* ZrSnS3 [Pnma]: PBE+D3 average volume per atom 23 Å³/atom [experimental value: volume 23.63 Å³/atom (295 K, diffraction)]
* B2 ScCu: revPBE average volume per atom 18 Å³/atom [experimental value: volume 17.26 Å³/atom (diffraction)]
* MgCr2O4 (magnesium chromite) [Cmcm]: vdW-DF3-opt2 isotropic shear modulus 101 GPa, isotropic Young's modulus 258 GPa, polycrystalline Poisson's ratio ν 0.279, C11 349 GPa, C12 118 GPa, C13 74.5 GPa
* B1 potassium hydride: revTPSS average volume per atom 23 Å³/atom [experimental value: volume 23.15 Å³/atom (diffraction)]
* EuTiO3 (europium titanate) [Pm-3m]: B3LYP calculated smallest direct gap 0.83 eV
* monoclinic indium niobate, structure from r2SCAN relaxation: AFQMC, under hydrostatic pressure (remark: in a supercell of 12 atoms, carried to the infinite crystal by the RPA) bulk modulus B 172 GPa [experimental value: bulk modulus 179 GPa (powder, synchrotron X-ray diffraction under pressure)]
* hexagonal chromium disilicide: r²SCAN+D3 E_f -0.3 eV/atom [experimental value: formation enthalpy -100.4 kJ/mol (C40, 298 K)]
* monoclinic B2S3 [P21/c]: LAK average volume per atom 21 Å³/atom [experimental value: volume 20.04 Å³/atom (diffraction)]
* Ge1 Ru2 V1 [Fm-3m]: PBEsol E_f -0.4 eV/atom
* Cs1 O12 Se2 Ta3 [P-3m1]: vdW-DF2 E_f -2.4 eV/atom
* In1 P1 S4 [I-4]: optB86b-vdW a-axis length 5.640 angstrom, c 9.095 angstrom [experimental value: a = 5.6, c = 9.02 Å (structure determination)]
* NiPS3 [C2/m]: r²SCANh average volume per atom 20 Å³/atom